Computed values

Crystal & Symmetry & System & Theory & Result & lab value \\
\hline
BiNbO₄ & I4₁/amd & - & HSE06 & theoretical smallest valence-to-conduction band gap at the same k-point 4.482 eV & BiNbO4 (P-1): optical gap 3.36 eV (at an unstated temperature, by diffuse reflectance, on a polycrystal) \\
AlB₄N₃P₂ & R3m & -2% biaxial strain in the (0001) plane & HSE06 & theoretical smallest valence-to-conduction band gap at the same k-point 2.155 eV & - \\
zinc-blende AlSb & - & -2.4% biaxial strain in the (001) plane & DD-RSH-CAM & theoretical smallest valence-to-conduction band gap at the same k-point 2.133 eV & unstrained AlSb (F-43m): smallest direct gap 2.3 eV \\
CsAu & Fm-3m & - & PBEsol & theoretical smallest valence-to-conduction band gap at the same k-point 1.870 eV & - \\
Cd2Zn3SSe4 & R3m & -4.5% biaxial strain in the (11-20) plane & HSE06 & theoretical smallest valence-to-conduction band gap at the same k-point 1.822 eV; energy relative to the unstrained structure 32.35 meV/atom; half-trace of the in-plane stress tensor (compression negative) -4.611 GPa & - \\
InAl₂NP₂ & P3m1 & at 16 GPa & rSCAN & theoretical smallest valence-to-conduction band gap at the same k-point 0.728 eV & - \\
Mg₃Cd₃SeTe₅ & P3m1 & - & vdW-DF2 & theoretical smallest valence-to-conduction band gap at the same k-point 0.743 eV & - \\
Ti2Pt2GeC & R3m & - & B3LYP & theoretical smallest valence-to-conduction band gap at the same k-point 1.714 eV & - \\
6H-ZnS & - & - & r²SCAN & theoretical smallest valence-to-conduction band gap at the same k-point 2.727 eV & band gap 3.84 eV (6H) \\
AgAlSe₂ & R3̄m & - & GW (G0W0 from HSE06) & theoretical smallest valence-to-conduction band gap at the same k-point 2.768 eV & AgAlSe2 (chalcopyrite, I-42d): band gap 2.55 eV \\
In3AlN4 & R-3m & - & HSE03 & theoretical smallest valence-to-conduction band gap at the same k-point 1.810 eV & - \\
MgZnSe2 & R-3m & - & HSE06 & theoretical smallest valence-to-conduction band gap at the same k-point 1.578 eV & - \\